Calculated properties

crystal; space group; case; measured; method; remark; result
tetragonal Cd₃ZnSe₄ (cadmium zinc selenide); P4̄m2; -; -; GW (G₀W₀@PBEsol); -; calculated E_g 1.31 eV
orthorhombic LaSe₂ (lanthanum selenide); Immm; +2.25% (010) biaxial strain; -; r²SCAN; -; "lattice constant a 4.457 Å; b-axis lattice constant 5.791 Å; c-axis length 14.28 Å; crystal density 5.350 g/cm3; average nearest-neighbor distance 2.772 Å; shortest La–neighbor distance in the first coordination shell 2.968 Å"
monoclinic intermetallic Ta₂CuAgAl₂; C2/m; -; -; PBEsol; -; "electronic density of states near the Fermi level (within about 0.4 eV) 0.571 states/eV per atom; highest Γ-point phonon frequency of the simulation cell 491.8 cm-1; mixing energy relative to TaCuAl and TaAgAl in the Imma structure 8.116 meV/atom"
cubic MnRu₂As (manganese ruthenium arsenide); Fm3̄m; -; -; HSE06; -; "c44 76.83 GPa; largest on-site spin moment 3.992 Bohr magnetons; Hill-averaged Poisson ratio 0.320; longitudinal wave velocity of the polycrystalline aggregate 5.836 km s⁻¹; transverse acoustic velocity v_T in polycrystalline form 3.001 km s⁻¹; Debye temperature Θ_D from the average sound velocity 421.2 K"
hexagonal ScSe (scandium selenide); P6̄m2; -; ScSe (Fm-3m): volume = 20.09 Å³/atom (diffraction); MS-PBEl; -; cell volume per atom 21.0 Å³/atom
monoclinic Na₂ZnSnSTe₃; Cm; -; -; PET-OMat-S (machine-learned potential); -; E_form -0.57 eV per atom
hexagonal intermetallic ZrCuAl; P6̄m2; -; -; rev-vdW-DF2; -; electronic density of states near the Fermi level (within about 0.4 eV) 0.684 states/eV per atom
trigonal LaIrBiO₆ (lanthanum iridium bismuth oxide); P312; -; -; r²SCAN; -; "electronic density of states near the Fermi level (within about 0.2 eV) 0.355 states/eV per atom; spin polarization near E_F -96.33 %; largest on-site spin moment 0.559 Bohr magnetons"
Mn2CoAl3; P4/mmm; -; -; PBEsol; -; E_form -0.36 eV per atom
Mg2V2O7; P-1; +0.8% uniaxial strain along [100]; unstrained Mg2V2O7 (P-1): volume = 12.13 Å³/atom (diffraction); r²SCAN; -; cell volume per atom 12.1 Å³/atom
trigonal Al₃BN₃Sb; P3m1; -; -; r²SCAN+SOC; -; electronic density of states near the Fermi level (within about 0.2 eV) 0.119 states/eV per atom
Ba2PdAuP2; P-6m2; -; -; r²SCAN; -; "Voigt–Reuss–Hill shear modulus 35.58 GPa; VRH-averaged elastic modulus E 91.04 GPa; c11 131.6 GPa; c12 58.72 GPa; c13 35.27 GPa; c33 106.3 GPa"
tetragonal intermetallic TiV₃; P4/mmm; -; -; vdW-DF3-opt1; -; frequency of the lowest Γ-point optical mode (negative values denote imaginary frequencies) 63.13 cm-1
InAl2BP4; R3m; -; -; HSE06; -; calculated E_g 0.97 eV
trigonal Pb₂SnSTe₂; P3m1; -1.6% (0001) biaxial strain; -; r²SCAN+rVV10; -; "strain-induced change in total energy 3.640 meV/atom; average in-plane normal stress (+ tensile, − compressive) -1.195 GPa"
trigonal Pd₉InSb₂ (palladium indium antimonide); P3̄m1; applied [0001]–[11̄00] shear of +4.5%; -; SevenNet-0 (machine-learned potential); -; frequency of the lowest Γ-point optical mode (negative values denote imaginary frequencies) 24.43 cm-1
orthorhombic Rb₂AuBr₃Cl; Amm2; -; -; LDA; -; cell volume per atom 32.2 Å³/atom
hexagonal Mg₃BN₃; P6₃/mmc; +1.5% biaxial strain in (0001), no Poisson relaxation; -; HSE06; -; frequency of the lowest Γ-point optical mode (negative values denote imaginary frequencies) 57.19 cm-1
orthorhombic K₂AuBr₂Cl₂; Cmmm; -0.5% (001) biaxial strain; -; r²SCAN; without LO-TO splitting; highest-frequency Γ mode without LO–TO splitting 264 cm-1
Na2BeGeSe3S; P1; -0.75% biaxial strain in the (001) plane; -; r²SCAN; -; "frequency of the lowest Γ-point optical mode (negative values denote imaginary frequencies) 68.66 cm-1; ⟨ε_∞⟩ 5.067; zero-frequency electronic refractive index (directional average) 2.251"
orthorhombic intermetallic VWIrPt; Pmmm; lattice fixed to that of VWIrNi; -; PBEsol; -; resistivity ρ at 300 K 7.3 micro-ohm cm
ScPdCuNi3; R3m; -; -; PET-OMat-S (machine-learned potential); -; bulk modulus 154 GPa
MgSc2GeO6; R-3; -; -; PET-OMat-S (machine-learned potential); -; "c44 64.69 GPa; Hill-averaged Poisson ratio 0.252; longitudinal wave velocity of the polycrystalline aggregate 7.451 km s⁻¹; transverse acoustic velocity v_T in polycrystalline form 4.292 km s⁻¹; Debye temperature Θ_D from the average sound velocity 637.4 K"
orthorhombic SeO₂; Ima2; -; SeO2 (P42/mbc): volume = 14.58 Å³/atom (139 K, diffraction); r²SCAN; doubtful: it relaxed to a cell whose proportions differ from the given one's by over 8%; cell volume per atom 17.1 Å³/atom
InGaSe3; Cmc21; -; -; HSE06+D3(BJ); -; calculated E_g 1.81 eV
half-Heusler MgAuSn; -; -; -; r²SCAN; -; "electronic density of states near the Fermi level (within about 0.2 eV) 0.336 states/eV per atom; average Fermi velocity 10.36 10⁵ m/s; orientationally averaged unscreened plasma frequency 6.747 eV; ρ_0λ averaged over transport directions 12.12 10⁻¹⁶ Ω m²"
trigonal CdSiTeO₆; P312; -; -; SevenNet-l3i5 (machine-learned potential); without LO-TO splitting; highest-frequency Γ mode without LO–TO splitting 703 cm-1
orthorhombic Be₂C₃ (beryllium carbide); Pnnm; uniaxial ε_[010] = +3.6%, ε_⊥ = 0; -; DSH; -; calculated E_g 1.91 eV
orthorhombic CaMgSeS; Amm2; -; -; HSE06; without LO-TO splitting; highest-frequency Γ mode without LO–TO splitting 354 cm-1
Ga3AlAs2Sb2; Pmm2; +1.6% biaxial strain in the (100) plane, other dimensions held; -; MACE-MPA-0+D3(BJ) (machine-learned potential); -; "strain-induced change in total energy 5.667 meV/atom; average in-plane normal stress (+ tensile, − compressive) 2.129 GPa"
monoclinic ScNbO₄ (scandium niobium oxide); C2/c; -; -; PET-OMat-S (machine-learned potential); without LO-TO splitting; highest-frequency Γ mode without LO–TO splitting 778 cm-1
AgCNS; R3m; -; -; r²SCAN; -; total (electronic + ionic) dielectric constant 6.3